Cu6CSe (P-6m2) | PET-MAD-S 1.6 (machine-learned potential) | mean atomic volume: 13 Å³/atom
Dy2ScFe2 (P4/mbm) | PBE | mean atomic volume: 21 Å³/atom
Sn2MgO5 (Cmcm) | PBE | mean atomic volume: 14 Å³/atom
TlO4Cl (F-43m), (001) in-plane biaxial strain of +1.5% | PBE | mean atomic volume: 20 Å³/atom; vs experimental value: unstrained TlO4Cl (F-43m): volume = 18.36 Å³/atom (diffraction)
NiRuZrSi2 (I-4m2) | revPBE | mean atomic volume: 15 Å³/atom
InN (F-43m) | PET-OMAD-S+D3(BJ) (machine-learned potential) | mean atomic volume: 15 Å³/atom; vs experimental value: InN (P63mc): volume = 15.39 Å³/atom (diffraction)
ferroelectric TaLiO3 (R3c) | AM05 | mean atomic volume: 11 Å³/atom; vs experimental value: volume = 10.56 Å³/atom (diffraction)
Cd3Hg2Zn2Te7 (R3m) | PBE | mean atomic volume: 34 Å³/atom
GeSiO4 (P21/c) | PBEsol | mean atomic volume: 9 Å³/atom
Ni2FeO4 (Fd-3m) | PBEsol (remark: doubtful) | mean atomic volume: 9 Å³/atom
ordered Sn1.5Si1.5P4 (P-6), P = 1 GPa | PBEsol | mean atomic volume: 24 Å³/atom
InCu (P4/mmm) | PBEsol+D3(BJ) | mean atomic volume: 16 Å³/atom